Computed values

Task: estimate the r²SCAN result for IrPt4 in I4/m (+1% uniaxial strain parallel to [110]) (remark: without LO-TO splitting).
Answer: highest-frequency Γ mode without LO–TO splitting 175 cm-1

Q: What does M08-SO give for K2Li2ThO4 in C2/m (under biaxial strain of -2.25% in the (001) plane)?
A: The calculated band gap is 7.1 eV.

Task: estimate the PET-OMAD-S (machine-learned potential) result for Al5PAs3Sb in Imm2.
Answer: bulk modulus 66 GPa

Task: estimate the HSE06 result for Na2HgSiSSe3 in Cm.
Answer: calculated band gap 1.6 eV

Task: estimate the HSE06+D3(BJ) result for HfSnSe2Te2 in P-3m1 (-1.2% uniaxial strain parallel to [0001]).
Answer: calculated band gap 0.0 eV

Q: What does optB88-vdW give for Ta2VCrCo2 in C2/m?
A: The DOS within ~0.2 eV of E_F is 1.411 states/eV per atom.

Q: What does GGA-PBEsol give for YPdGa2 in R-3m?
A: The c13 is 60.26 GPa, the c33 is 109.5 GPa, the c44 is 51.83 GPa, the ħω_p (directional average) is 4.797 eV, the basal-plane Drude plasma energy ħω_p is 5.426 eV and the ω_p ∥ c is 3.186 eV.

Task: estimate the MACE-MPA-0 (machine-learned potential) result for WPd2Ag in P4/mmm.
Answer: lowest zone-centre optic mode frequency (negative when imaginary) 78.47 cm-1

Task: estimate the r²SCAN result for PbZrO3 in Imma.
Answer: average volume per atom 14 A^3/atom
Measurements on PbZrO3 (Pbam) find a volume of 14.25 Å³/atom (300 K, diffraction).

Q: What does HSE06 give for Be3ZnSeTe3 in Pm (under biaxial strain of +1% in the (100) plane)?
A: The calculated minimum vertical band gap is 2.343 eV, the total energy per atom referenced to zero strain is 1.914 meV per atom and the average of the two in-plane principal stresses (tension taken as positive) is 1.336 GPa.

Q: What does HSE06 give for BaSrMo2O8 in Pm (+1.6% biaxial strain in the (100) plane, other dimensions held)?
A: The nearest-neighbor distance averaged over all atoms is 1.883 Å, the minimum distance from Mo to its nearest neighbors is 1.732 Å and the largest Mo–ligand distance in the first coordination shell is 1.786 Å.

Q: What does GGA-PBEsol give for Rh5CuAl4 in P4/mmm?
A: The DOS within ~0.2 eV of E_F is 0.303 states/eV per atom, the G_H is 107.6 GPa, the aggregate Young's modulus Y (VRH) is 276.2 GPa, the c11 is 335.3 GPa, the c12 is 150.4 GPa and the c13 is 153.6 GPa.

Q: What does r²SCAN+rVV10 give for PtGa2S4 in C2/m (remark: doubtful: a missing or small moment may come from starting with too little spin, or none)?
A: The DOS within ~0.4 eV of E_F is 0.434 states/eV per atom.

Q: What does HSE12s give for Mg2CuInSe4 in Cm (remark: doubtful)?
A: The directionally averaged hole effective mass (harmonic mean) is 0.462 m0.

Task: estimate the HISS result for Sc4ZrTiIn6 in I4/mmm.
Answer: average volume per atom 22 A^3/atom

Task: estimate the r²SCAN result for MgGa2HfO6 in R3.
Answer: electron effective mass 0.38 m0

Q: What does GGA-PBEsol give for BaZnO2 in R-3m?
A: The average volume per atom is 22 A^3/atom.
As measured, BaZnO2 (P3121) has a volume of 16.84 Å³/atom (diffraction).

Q: What does GGA-PBEsol give for Cu2HgSiSTe2Se in Cm (strained +1.2% in shear between [001] and [010]) (remark: without LO-TO splitting)?
A: The highest-frequency Γ mode without LO–TO splitting is 440 cm-1.

Task: estimate the HSE06 result for Cd3ZnO4 in I4/mmm.
Answer: calculated minimum vertical band gap 2.389 eV
Measurements on Cd3ZnO4 (alloy, Fm-3m) find an optical gap of 2.8 eV.

Q: What does vdW-DF-cx give for InGa2AsSb2 in P3m1 (under biaxial strain of -4.5% in the (10-10) plane)?
A: The DOS within ~0.2 eV of E_F is 0.078 states/eV per atom.

Q: What does LDA give for LaPdCuZn in R3m (-3.6% biaxial strain parallel to (11-20), zero out-of-plane strain)?
A: The DOS within ~0.2 eV of E_F is 0.570 states/eV per atom and the average Fermi velocity is 4.954 10⁵ m/s.

Q: What does r²SCAN give for Sr4SbTe2Cl in I4/mmm?
A: The lattice parameter along the a axis is 6.601 Å, the unit cell dimension c is 13.37 Å, the ρ_calc is 4.348 g/cm3, the nearest-neighbor distance averaged over all atoms is 3.276 Å, the minimum distance from Sr to its nearest neighbors is 3.234 Å and the largest Sr–ligand distance in the first coordination shell is 3.450 Å.

Task: estimate the GGA-PBEsol result for Mg3CdTe4 in P-43m (-0.5% uniaxial strain parallel to [111]).
Answer: total energy per atom referenced to zero strain 0.122 meV per atom and uniaxial stress σ (positive in tension) -0.219 GPa

Q: What does HSE06 give for SnCdHg3S5 in R3m (remark: without LO-TO splitting)?
A: The highest-frequency Γ mode without LO–TO splitting is 280 cm-1.